At the r2SCAN level, CaPPd (#194) shows a cell parameter a of 4.061 Å, a cell length c of 8.384 Å, a mass density of 4.922 g/cm^3, a mean distance to the closest neighbouring atom of 2.611 Å, a shortest Ca nearest-neighbour distance of 3.145 Å and a maximum distance from Ca to its first-shell neighbors of 3.145 Å. According to r2SCAN, Au<sub>14</sub>MnSn (#123) (remark: doubtful: the k-mesh, or the interpolation on it, may be too coarse) has a cell parameter a of 5.961 Å and a cell length c of 7.999 Å. At the r²SCAN+rVV10 level, InB4P3As2 (R3m) shows a cell parameter a of 3.236 Å, a cell length c of 49.06 Å, a mass density of 4.488 g/cm^3 and a mean distance to the closest neighbouring atom of 2.055 Å. At the HSE06 level, RbNaPb2Sb2 (P3m1) shows a cell parameter a of 4.562 Å, a cell length c of 12.28 Å, a mass density of 5.749 g/cm^3 and a mean distance to the closest neighbouring atom of 3.140 Å. Experiment gives C8H12N4 (P-1) a = 5.422, b = 6.157, c = 7.628 Å (183 K, X-ray diffraction, on the paper's own axes). At the r²SCAN+D3(BJ) level, C<sub>8</sub>H<sub>12</sub>N<sub>4</sub> (#2) (P = 1 GPa) shows a cell parameter a of 5.094 Å, a cell length b of 5.904 Å, a cell length c of 7.210 Å, a mass density of 1.326 g/cm^3, a mean distance to the closest neighbouring atom of 1.141 Å and a shortest C nearest-neighbour distance of 1.086 Å. At the r2SCAN level, Co<sub>2</sub>CuHf<sub>4</sub> (#166) (under uniaxial strain of -2.4% in the [0001] direction) shows a cell parameter a of 4.469 Å, a cell length c of 20.77 Å, a mass density of 12.42 g/cm^3, a mean distance to the closest neighbouring atom of 2.600 Å, a shortest Co nearest-neighbour distance of 2.542 Å and a maximum distance from Co to its first-shell neighbors of 3.081 Å. According to r2SCAN, Cu<sub>6</sub>NiPt<sub>3</sub>Sc<sub>6</sub> (#174) (P = 3 GPa) has a cell parameter a of 6.547 Å, a cell length c of 7.046 Å, a mass density of 8.221 g/cm^3, a mean distance to the closest neighbouring atom of 2.591 Å, a shortest Cu nearest-neighbour distance of 2.482 Å and a maximum distance from Cu to its first-shell neighbors of 3.152 Å. At the r2SCAN level, PbCdSnTe3 (P3m1) shows a cell parameter a of 4.485 Å, a cell length c of 10.92 Å, a mass density of 7.165 g/cm^3 and a mean distance to the closest neighbouring atom of 3.131 Å.